Computed values

| Formula | Symmetry | Functional | Result | measured |
|---|---|---|---|---|
| OsO2F | C2 | r2SCAN+rVV10 | magnetic moment 0.00 μB/atom | - |
| SrCa3Pb2 | I-42d | r2SCAN meta-GGA | formation energy -0.69 eV/atom | - |
| Ta5Pd4Si4 | I4/m | DFT (PBE) | density 11.85 g/cm³; energy above competing phases 31 meV/atom; cohesive energy 6.26 eV/atom; states at Fermi level 0.65 per eV per atom | - |
| chromium monosulfide | P4_2/mmc | r2SCAN+rVV10 | density 3.51 g/cm³; cohesive energy 4.18 eV/atom | CrS (monoclinic, C2/c): density = 4.09 g/cm³ (theoretical density); CrS (phase not stated): cohesive energy = 824 kJ/mol (heats of formation) |
| CeAuGe | P63mc | r2SCAN meta-GGA | magnetic moment 0.00 μB/atom | - |
| AlS | R3m | r2SCAN+rVV10 | volume 21.8 Å³/atom | - |
| Sr2LaInS4 | P4/nmm | r2SCAN meta-GGA | density 4.33 g/cm³; energy above competing phases 142 meV/atom; cohesive energy 4.69 eV/atom; states at Fermi level 0.27 per eV per atom | - |
| CsMo3O8 | P-3m1 | HSE06 hybrid DFT | magnetic moment 0.00 μB/atom | - |
| Li2Ca(CO3)2 | R-3 | r2SCAN+rVV10 | density 2.53 g/cm³; energy above competing phases 40 meV/atom; cohesive energy 5.66 eV/atom | - |
| Ba2RhN2 | I4/mmm | r2SCAN meta-GGA | density 6.01 g/cm³; cohesive energy 4.35 eV/atom; states at Fermi level 0.68 per eV per atom | - |
| Ir4Pd2P3 | I4/mmm | r2SCAN meta-GGA | formation energy -0.51 eV/atom | - |
| BeMnO3 | R-3c | DFT (PBE) | largest atomic moment 2.28 μB; magnetisation 0.00 T; lead of parallel spins over the best other order -98.1 meV per magnetic atom | - |
| FePdF5 | C2/c | r2SCAN+U | density 4.57 g/cm³; energy above competing phases 45 meV/atom | - |
| EuInBS3 | P-6 | r2SCAN+rVV10 | formation energy -1.01 eV/atom | - |
| LuO(OH) | P21/m | r2SCANh | computed band gap 5.36 eV | - |
| CsCoScTe3 | Cmcm | r2SCAN meta-GGA | density 5.06 g/cm³; cohesive energy 3.73 eV/atom | - |
| spinel MgRh2O4 | - | DFT (PBE) | magnetic moment 0.00 μB/atom | - |
| BCN | P3m1 | r2SCAN meta-GGA | formation energy -0.70 eV/atom | - |
| CaCe(AsO4)2 | I-4m2 | r2SCAN meta-GGA | density 4.69 g/cm³; energy above competing phases -17 meV/atom; cohesive energy 5.27 eV/atom | - |
| Ag2ZnTe2 | P4_2/nmc | HSE06 hybrid DFT | computed band gap 0.31 eV | - |
| LiLuP2Se6 | P-31c | HSE06 hybrid DFT | computed least direct gap 2.80 eV | - |
| NiPtTe2 | R-3m | r2SCAN meta-GGA | volume 22.0 Å³/atom | - |
| CsRbZrI6 | F-43m | r2SCAN+rVV10 | magnetic moment 0.00 μB/atom | - |
| Gd3Ni2 | C2/m | DFT (PBE) | formation energy -0.33 eV/atom | - |
| CsCoF4 | P-62m | r2SCAN+U | volume 17.1 Å³/atom | CsCoF4 (I-4c2): volume = 16.57 Å³/atom (diffraction) |
| Ga2HfTe4 | R-3m | r2SCAN meta-GGA | formation energy -0.67 eV/atom | - |
| IrTeBr | F-43m | r2SCAN+rVV10 | density 8.20 g/cm³; cohesive energy 4.15 eV/atom | - |
| Nb9Se | P2_1/m | r2SCAN meta-GGA | computed band gap 0.00 eV | - |
| V2CrB6 | P6/mmm | r2SCAN meta-GGA | magnetic moment 0.17 μB/atom | - |
| CdNiTc2O6 | R3 | r2SCAN+U | magnetic moment 0.20 μB/atom | - |
| NaFeWO5 | P2_12_12_1 | r2SCAN+rVV10 | volume 13.3 Å³/atom | - |
| RbScTe2 | R-3m | DFT (PBE) | volume 34.6 Å³/atom | - |